PBE+D3(BJ) gives monoclinic In₇P₄As₃ (Cm) (remark: doubtful: the gap is so narrow that the bands may be inverted) a CBM effective mass of 0.02 m0.

As measured, unstrained ZnS (P63mc) has an electron mass of 0.28 m_e (experimental value quoted from Madelung's 1992 compilation). SCAN predicts that hexagonal ZnS (-0.75% biaxial strain in the (10-10) plane) has a CBM effective mass of 0.20 m0.

GGA-PBE gives monoclinic Pb₃Zn₂S₃Se₂ (Cm) a CBM effective mass of 0.47 m0.

r²SCAN gives monoclinic CdSnSi₂O₆ (C2/c) a CBM effective mass of 1.67 m0.

r²SCAN gives tetragonal Na₂HgI₄ (sodium mercury iodide) (I-4) a CBM effective mass of 0.55 m0.

r2SCAN+rVV10 predicts that tetragonal AgSbO₂ (P4mm) has a CBM effective mass of 0.45 m0.

r2SCAN+D3(BJ) gives monoclinic Hf₃ZrS₅Se₃ (Cm) (+1% biaxial strain in the (100) plane) a CBM effective mass of 0.62 m0.

GGA-PBE predicts that orthorhombic PbAs₂S₄ (Pnma) (at 2 GPa) has a CBM effective mass of 0.25 m0.

GGA-PBE gives monoclinic GaAlO₃ (gallium aluminum oxide) (Cm) (+1.6% biaxial strain in the (001) plane, other dimensions held) a CBM effective mass of 0.30 m0.

GGA-PBE predicts that orthorhombic KScHf₂O₆ (potassium scandium hafnium oxide) (Pmm2) has a CBM effective mass of 0.83 m0.

GGA-PBEsol gives orthorhombic BaSnZr₂O₆ (barium tin zirconium oxide) (Pmm2) (+1% biaxial strain in the (001) plane) a CBM effective mass of 0.83 m0.

LDA gives BaPbO3 (Imma) (-1.5% uniaxial strain along [100], other dimensions held) a CBM effective mass of 0.49 m0.

GGA-PBE gives cubic Cs₃AlF₆ (+2% uniaxial strain along [111], other dimensions held) a CBM effective mass of 0.45 m0.

rev-vdW-DF2 predicts that SnBr4 (P21/c) (+2.25% shear strain between [010] and [001]) has a CBM effective mass of 0.62 m0.

GGA-PBEsol predicts that monoclinic HfZrTiSiO₈ (P2) (+1% biaxial strain in the (100) plane) (remark: doubtful) has a CBM effective mass of 1.05 m0.

GGA-PBEsol predicts that orthorhombic Ba₂ScTaO₆ (barium scandium tantalum oxide) (Pmm2) (remark: doubtful) has a CBM effective mass of 0.48 m0.